MgCaSi in Pnma, orthorhombic | r2SCAN with independent particles and r2SCAN's gap, at long wavelengths | long-wave birefringence by independent particles: 0.214 | long-wave refractive index by independent particles: 4.06
Al2PBr3 in P21/m | r2SCAN+rVV10 | net moment: 0.0 μB/atom
Y2CaC6 in I4/mmm, tetragonal | GGA-PBEsol | calculated band gap: 0.0 eV
AlCu2Li in Fm-3m, cubic | r2SCAN meta-GGA | phonon-limited resistivity at 300 K along the best direction in r2SCAN: 4.27 μΩ cm | ratio of the highest to the lowest resistivity by direction in r2SCAN: 1 | phonon-limited resistivity at 77 K by Ziman's formula: 0.64 μΩ cm | rise of the phonon-limited resistivity with temperature at 300 K in r2SCAN: 0.378 % per K | Drude lifetime of the electrons at 300 K in r2SCAN: 15.0 fs | plasma energy in r2SCAN: 8.74 eV
RhLa in Pm-3m, cubic | PBEsol, quasi-harmonic to first order | mean linear thermal expansion at 300 K by PBEsol: 10.7 10⁻⁶/K | mean linear thermal expansion from 300 to 1000 K by PBEsol: 10.8 10⁻⁶/K | mean Grüneisen parameter at 300 K by PBEsol: 1.65 | thermal pressure coefficient at 300 K by PBEsol: 3.11 MPa/K
Cs2Cd3PbBi4 in P-4m2 | r2SCAN meta-GGA | net moment: 0.0 μB/atom
PdAcGe in P-6m2, hexagonal | r2SCAN meta-GGA | energy of formation: -1.0 eV/atom
SnCs2I6 in Fm-3m, cubic | HSE06 hybrid DFT | calculated least direct gap: 0.77 eV | calculated band gap with spin-orbit coupling: 0.63 eV
TiInO3 in P-31m, trigonal | r2SCAN meta-GGA | density: 4.49 g/cm³ | energy above competing phases: 19 meV/atom | cohesive energy: 5.72 eV/atom
NaCs2SbF6 in Fm-3m, cubic | r2SCAN meta-GGA | density: 4.66 g/cm³ | energy above competing phases: 64 meV/atom | cohesive energy: 3.82 eV/atom
NaGeP in P6_3mc, hexagonal | r2SCAN meta-GGA | volume: 22 Å³/atom
Al5Pt3Si in Imm2, orthorhombic, wavelength: 633, thickness: 10 | PBEsol, from the optical spectrum | plasma energy of the free electrons: 6.72 eV
Sn2HgBi2F4 in P-3m1, trigonal | r2SCAN meta-GGA | density: 7.37 g/cm³ | energy above competing phases: 228 meV/atom | cohesive energy: 3.05 eV/atom | states at Fermi level: 0.05 per eV per atom
Tb2W2C3 in C2/m | PBEsol, Reuss's bound at 300 K | Reuss bulk modulus at 300 K by PBEsol: 171 GPa
ThAgRbF6 in P-6, hexagonal | r2SCAN meta-GGA | net moment: 0.0 μB/atom
calcite-type InBO3 | HSE06 hybrid DFT | energy of formation: -2.1 eV/atom
AuLi4NaO4 in C2/m, monoclinic | r2SCAN+rVV10 | largest Brillouin figure n⁷p²/ρv: 42.0 10⁻⁹ m² s/kg | change of the mean refractive index with pressure: 0.94 10⁻³ per GPa | largest stress-optic coefficient: 13.2 per TPa | largest acousto-optic figure of merit for longitudinal sound: 0.93 10⁻¹⁵ s³/kg
AgRb2As in Cmcm, orthorhombic | r2SCAN+rVV10 | density: 4.58 g/cm³ | cohesive energy: 2.44 eV/atom
InAl4P5 in I-4 | r2SCAN+rVV10 | energy of formation: -0.7 eV/atom
hexagonal Pr2O3 | HSE06 hybrid DFT (remark: 4f levels left out) | calculated least direct gap: 5.54 eV
α-SnSe in Pnma, orthorhombic | HSE06 with spin-orbit coupling | excess of the least direct gap over the band gap by HSE06 with spin-orbit coupling: 0.19 eV | narrowing of HSE06's band gap by spin-orbit coupling: 0.03 eV
La4SiTe3 in I4/mmm, tetragonal | r2SCAN meta-GGA | phonon-limited resistivity at 300 K: 29 μΩ cm
CdRh2Te in Fm-3m, cubic | r2SCAN meta-GGA | energy of formation: 0.0 eV/atom
Zr3LiP4 in I4/mmm, tetragonal | GGA-PBEsol | net moment: 0.0 μB/atom
CaCl2-type CaBr2 in Pnnm | DD-r2SCANH with spin-orbit coupling | calculated band gap: 7.4 eV
TiSr2BaO5 in Immm, orthorhombic | r2SCAN meta-GGA | energy of formation: -3.2 eV/atom
Ca2CoNbO6 in R-3 | r2SCAN+U | net moment: 0.0 μB/atom
AuKTe in Cmcm, orthorhombic | HSE06 hybrid DFT | calculated band gap: 1.5 eV
Ac3O4Br in Cm, monoclinic | HSE06 hybrid DFT | calculated least direct gap: 4.50 eV
Al4Cu5Si in C2/m, monoclinic | r2SCAN meta-GGA | width of the hyperbolic range of photon energy: 0.00 eV | chroma C*: 2 | lightness L*: 82 | redness a*: -2 | yellowness b*: 0.00 | least plasma energy over polarisations: 4.67 eV
HfGeTe4 in C2/m | r2SCAN+rVV10 | volume: 33 Å³/atom; vs experiment: HfGeTe4 (Cmc21): volume 29.03 Å³/atom (290 K, diffraction)
Rh2H3 in P-4m2, tetragonal | GGA-PBEsol | energy of formation: 0.0 eV/atom